Calculated properties

SCAN run on ordered GaAs₀.₅Sb₀.₅ [Cm] finished: calculated band-gap energy = 0.0 eV [experiment: GaAs0.5Sb0.5 (alloy, F-43m): band gap = 0.81 eV]
PBE run on AlIn₂BO₆ [R32] finished: θ_D from elastic constants = 466.9 K
r2SCAN run on 3R graphite (C), neutral vacancy, (0001) biaxial strain ε = -0.75%, 32-atom cell, relative to the pure elements (remark: doubtful: it includes the strain energy of another functional's geometry) finished: formation enthalpy = 8.2 eV [experiment: C (graphite, P63/mmc): vacancy formation energy = 7 eV (for C)]
PET-OMAD-S (machine-learned potential) run on tetragonal LaC2 [I4/mmm] finished: V/N = 17 Å3/atom [experiment: volume = 16.95 Å³/atom (diffraction)]
PBEsol run on (10-10) Ru surface, 7.0 Å thick finished: average nearest-neighbor distance ⟨d_NN⟩ = 2.596 Å, slab thickness between the outermost nuclei = 5.181 Å, minimum atomic pair distance r_min = 2.593 Å
optB86b-vdW run on (100) NiPtGe₂ surface [Pmn2₁], 3.6 Å thick finished: density of states within about 0.2 eV of the Fermi energy = 0.418 states/eV per atom
r2SCAN run on ordered HgSe₀.₂₅Te₀.₇₅ [Cm] finished: calculated band-gap energy = 0.0 eV
PBEsol run on In₅AlP₂As₃Sb [P1], neutral P vacancy defect (next to 4 In), supercell size: 36 atoms finished: calculated HOMO-LUMO energy gap ΔE_HL = 0.000 eV